DFT results

[r2SCAN+rVV10] orthorhombic lanthanum tritelluride (Cmcm, orthorhombic), no spin: calculated bandgap energy = 0.0 eV [observed: LaTe3 (Cmcm): band gap 0 eV (a metal, no gap)]
[DFT (r2SCAN)] rhombohedral HfTa2Si2N6 (R-3m, rhombohedral), plane: (0 0 1), along: 1 0 0: ideal shear strength on the (001) plane along the a axis = 1.1 GPa, shear strain at peak stress = 3 %
[hybrid DFT (HSE06)] rhombohedral GdPaO4 (R-3m, rhombohedral): calculated bandgap energy = 5.0 eV
[DFT (r2SCAN)] hexagonal MgGa2C2 (P-6, hexagonal): ΔE_f = -0.1 eV atom⁻¹
[DFT (r2SCAN)] tetragonal LuGa4 (I4/mmm, tetragonal): ΔE_f = -0.4 eV atom⁻¹
[hybrid DFT (HSE06)] PbAlF7 (Imma): calculated bandgap energy = 5.5 eV
[DFT (r2SCAN)] monoclinic Na2Ni3TiO6 (C2/m, monoclinic): shear modulus = 90 GPa, E-modulus = 226 GPa
[r2SCAN+U] monoclinic Ba2MnF7 (C2/c, monoclinic): ΔE_f = -3.7 eV atom⁻¹
[DFT (r2SCAN)] RuAl2Ge (Pna21), no spin: calculated density = 6.04 g/cc, cohesive energy E_c = 4.70 eV atom⁻¹, density of states at the Fermi energy = 0.267 per eV per atom
[DFT (r2SCAN)] tetragonal Ca2SbF2 (I4/mmm, tetragonal), no spin: mean atomic volume = 20 Å³ per atom
[r2SCAN+rVV10] monoclinic ZrMnP2S (P2_1/m, monoclinic): calculated density = 5.00 g/cc, energy above the convex hull of competing phases = 52 meV/atom, cohesive energy E_c = 5.01 eV atom⁻¹, density of states at the Fermi energy = 0.24 per eV per atom
[r2SCAN+rVV10] triclinic CoGaSn2Sb3 (P-1, triclinic): ΔE_f = 0.0 eV atom⁻¹
[DFT (r2SCAN)] trigonal CuSi3 (P-3m1, trigonal), no spin: ΔE_f = 0.0 eV atom⁻¹
[DFT (r2SCAN)] tetragonal Mn2CuSbN (P4/mmm, tetragonal): ΔE_f = -0.2 eV atom⁻¹
[DFT (r2SCAN)] tetragonal Fe2Rh3BeAl4 (P4/mmm, tetragonal): largest site-resolved magnetic moment = 2.12 μB, net magnetization = 0.00 T, modulus of the electron spin polarization P(E_F) = 0.00 %, energy advantage of parallel spin alignment over the best alternative arrangement = -10 meV per magnetic atom
[DFT (r2SCAN)] cubic Sr2CoPd6 (Fm-3m, cubic): ΔE_f = -0.4 eV atom⁻¹
[DFT (r2SCAN)] monoclinic ZnFe2S4 (Pc, monoclinic): shear modulus = 21 GPa, E-modulus = 53 GPa
[r2SCAN+U] orthorhombic RhOF (Pmn2_1, orthorhombic): ΔE_f = -1.3 eV atom⁻¹
[DFT (r2SCAN)] triclinic Ni2Pt3 (P-1, triclinic): incompressibility = 226 GPa
[hybrid DFT (HSE06)] monoclinic B14Se5 (Cm, monoclinic): calculated minimum vertical gap between the valence and conduction bands = 3.11 eV, calculated band-gap energy (incl. SOC) = 2.90 eV
[DFT (r2SCAN)] Fe7Co3Al10 (P2/m), (106) surface: specific surface energy = 2.1 J m⁻²
[DFT (r2SCAN)] YCu3O3 (P2/c): calculated density = 5.56 g/cc, energy above the convex hull of competing phases = 40 meV/atom, cohesive energy E_c = 5.15 eV atom⁻¹
[DFT (r2SCAN)] NaTiHg (P-1): ΔE_f = -0.1 eV atom⁻¹
[DFT (r2SCAN)] Zn2HfGeO6 (R3): net magnetization = 0.0 μ_B/atom